Task: estimate the r2SCAN+rVV10 result for tetragonal Pb2RbCl5 (I4/mcm, No. 140).
Answer: net spin moment 0.0 μ_B/atom

When CrLaGe3 (P63/mmc) is measured, the ordered moment is 1.25 μB (hexagonal BaNiO3-type, for Cr) and the saturation moment per atom is 0.25 μB (hexagonal).
Q: What does DFT-PBE give for hexagonal CrLaGe3 (P6_3/mmc, No. 194)?
A: The largest local moment is 1.46 μ_B, the volume magnetization μ0M is 0.15 T, the magnitude of the spin polarisation of the Fermi-level density of states is 62 % and the energy of the lowest non-ferromagnetic order relative to the ferromagnetic state is 5 meV per magnetic atom.

Q: What does PET-OMat, anharmonic (SCPH), on a structure that the potential relaxed and DFT didn't give for tetragonal NpUSe5 (P4_2mc, No. 105) (temperature: 300)?
A: The static ω_min in the supercell (SCPH, ML potential, T = 300 K) is 19 cm^-1, the static-limit frequency of the lowest-lying mode that doubles the unit cell, from SCPH at room temperature with a machine-learned force field is 19 cm^-1, the lattice anharmonicity σ from SCPH calculations at room temperature with a machine-learned force field is 0.25, the vibrational free energy F_vib at room temperature (SCPH, ML potential) is -52.5 meV/atom and the onset temperature of phonon stability (SCPH, ML potential) is 0.0 K.

Q: What does DFT-r2SCAN give for orthorhombic NbLi3S4 (Pmn2_1, No. 31)?
A: The net spin moment is 0.0 μ_B/atom.

Q: What does DFT-r2SCAN give for cubic Pb3Na (Pm-3m, No. 221)?
A: The formation energy from the elements is -0.2 eV atom⁻¹.

Q: What does r2SCAN+rVV10 give for KPd3Br7 (R3) (gap: HSE06, wavelength: 589, thickness: 500)?
A: The calculated Kane parameter Ep for the transition across the lowest direct bandgap is 0.22 eV.

Task: estimate the DFT-r2SCAN result for Rb2Fe3S4 (Ibam).
Answer: net spin moment 0.0 μ_B/atom

Q: What does DFT-r2SCAN give for trigonal Bi6Au2U (P-3m1, No. 164)?
A: The net spin moment is 0.0 μ_B/atom.

Task: estimate the r2SCAN+rVV10 result for monoclinic Ba5SiO4Cl6 (C2/c, No. 15).
Answer: net spin moment 0.0 μ_B/atom

Q: What does PBEsol+DMFT at 600 K give for quadruple perovskite V4Pd3CaO12?
A: The percentage of magnetic-ion-derived states at the poorer edge of the DMFT gap Eg, reported as 0 if Eg is zero or set by a wide band is 0.0 %.

Q: What does DFT-r2SCAN give for cubic WBiBaKO6 (F-43m, No. 216)?
A: The mean atomic volume is 15 Å³/atom.

Q: What does DFT-r2SCAN give for orthorhombic NiTi3B3 (Cmcm, No. 63)?
A: The net spin moment is 0.0 μ_B/atom.

Task: estimate the DFT-r2SCAN result for tetragonal YLuH4 (P4/mmm, No. 123).
Answer: net spin moment 0.0 μ_B/atom

In the lab, NiRbF3 (P63/mmc) shows a volume of 14.09 Å³/atom (diffraction).
Q: What does DFT-r2SCAN give for cubic NiRbF3 (Pm-3m, No. 221)?
A: The mean atomic volume is 14 Å³/atom.

Q: What does DFT-PBE give for orthorhombic NbCsF6 (Cmcm, No. 63)?
A: The net spin moment is 0.0 μ_B/atom.

Task: estimate the r2SCAN+rVV10 result for TiBeAs (P4/nmm).
Answer: mean atomic volume 13 Å³/atom

Task: estimate the DFT-r2SCAN result for trigonal La8Ge3I8 (P-3m1, No. 164).
Answer: formation energy from the elements -1.4 eV atom⁻¹

In the lab, SiF4 (cubic, I-43m) shows a density of 2.12 g/cm³.
Q: What does rev-vdW-DF2 give for tetragonal SiF4 (I-42m, No. 121)?
A: The mass density is 2.31 g/cm3.

Task: estimate the DFT-r2SCAN result for tetragonal Rh2LiP2 (I4/mmm, No. 139).
Answer: mass density 6.24 g/cm3, E_compound − E_competing phases 37 meV/atom, E_coh 4.66 eV atom⁻¹ and DOS(EF) 0.56 per eV per atom

Q: What does DFT-r2SCAN give for tetragonal SnCr2O6 (P4_2/mnm, No. 136)?
A: The net spin moment is 0.4 μ_B/atom.

Q: What does DFT-HSE06 give for trigonal TlLiGe2O6 (P-31c, No. 163)?
A: The calculated electronic band gap is 2.4 eV.

Task: estimate the DFT-r2SCAN result for tetragonal GaZnIr4KAs2 (P4/mmm, No. 123).
Answer: formation energy from the elements -0.4 eV atom⁻¹

Task: estimate the DFT-r2SCAN result for LaMg6Zn3 (P6/mmm) (no spin).
Answer: mass density 3.66 g/cm3, E_coh 1.89 eV atom⁻¹ and DOS(EF) 0.48 per eV per atom

Q: What does DFT-r2SCAN give for Ti3Sn (Fm-3m)?
A: The mean atomic volume is 18 Å³/atom.

Task: estimate the DFT-PBE result for β-AlLi5O4.
Answer: formation energy from the elements -2.2 eV atom⁻¹

Q: What does DFT-r2SCAN give for tetragonal Mn2LaSiP (I4mm, No. 107)?
A: The mean atomic volume is 18 Å³/atom.

When AuLi3S2 (Ibam) is measured, the volume is 17.04 Å³/atom (153 K, diffraction).
Task: estimate the DFT-r2SCAN result for orthorhombic AuLi3S2 (Ibam, No. 72).
Answer: mean atomic volume 17 Å³/atom

Task: estimate the r2SCAN+rVV10 result for rhombohedral CuYS2 (R-3m, No. 166).
Answer: mass density 4.79 g/cm3, E_compound − E_competing phases 171 meV/atom and E_coh 5.11 eV atom⁻¹

Task: estimate the GW (G0W0 from HSE06) result for orthorhombic SrH2 (start: HSE06).
Answer: calculated electronic band gap 5.6 eV

Q: What does DFT-HSE06 give for orthorhombic Hf2CsSe6 (Immm, No. 71)?
A: The net spin moment is 0.0 μ_B/atom.

In the lab, Pt2Al3 (phase not stated) shows a density of 9.862 g/cm³ (phase stable below 1794 K, X-ray).
Q: What does DFT-PBE give for Pt2Al3 (P-3m1)?
A: The mass density is 9.60 g/cm3, the E_compound − E_competing phases is -41 meV/atom, the E_coh is 5.26 eV atom⁻¹ and the DOS(EF) is 0.18 per eV per atom.

Task: estimate the DFT-r2SCAN result for tetragonal AlTiGe (I4_1/amd, No. 141).
Answer: formation energy from the elements -0.3 eV atom⁻¹